DFT results

## RhFeTaTi in F-43m
DFT-PBEsol results
volume: 14.3 Å³/atom

## Lu2YLa3O9 in P3m1, +0.5% uniaxial strain parallel to [0001]
MACE-MPA-0 (machine-learned potential) results
volume: 14.8 Å³/atom

## CuPdZr2 in P4/mmm
MS-PBEl results
volume: 17.9 Å³/atom

## WF5 in C2/m
rev-vdW-DF2 results
volume: 13.8 Å³/atom

## Mg2Cd2TeSe3 in Pm
DFT-PBEsol results
volume: 28.6 Å³/atom

## MoRbO3Cl in P2_1/m
DFT-r2SCAN results
volume: 23.0 Å³/atom

## BiBaSeS in R3m
PET-OMat-S (machine-learned potential) results
volume: 31.3 Å³/atom

## Pb2Cu2YBa in P-3m1
DFT (LDA) results
volume: 24.6 Å³/atom

## Pd3Ti in Pmmn
DFT-PBEsol results
volume: 14.6 Å³/atom
observed: Pd3Ti (Pm-3m): volume 13.94 Å³/atom (diffraction)

## Ti2ScPbBa2O9 in P-3m1
MACE-MPA-0 (machine-learned potential) results
volume: 13.4 Å³/atom

## Pt5Si3 in Pbam
PET-OMAD-S (machine-learned potential) results
volume: 14.8 Å³/atom

## Ir3CuAl3 in R3m, -2.4% biaxial strain in the (10-10) plane
DFT-PBEsol results
volume: 13.6 Å³/atom